Computed values

crystal & space group & measured & functional & result \\
\hline
Zr$_2$CdN & No. 194 & - & phonons alone in PBEsol, at 300 K & electronic mean free path ℓ at room temperature 7.5 nm \\
SbAsO$_3$ & No. 7 & SbAsO3 (P21/c): volume 16.22 Å³/atom (diffraction) & HSE06+D3 & atomic volume 16.0 Å³ per atom \\
Sr$_2$AlSi$_2$ & No. 139 & - & DFT (PBEsol) & atomic volume 27.9 Å³ per atom \\
La$_2$MnGaO$_6$ & No. 12 & - & DFT (r2SCAN) & maximum local magnetic moment 3.23 Bohr magnetons; magnetic polarization J 0.00 T; energy gain of the FM state over the most stable alternative spin configuration -1.8 meV per magnetic atom \\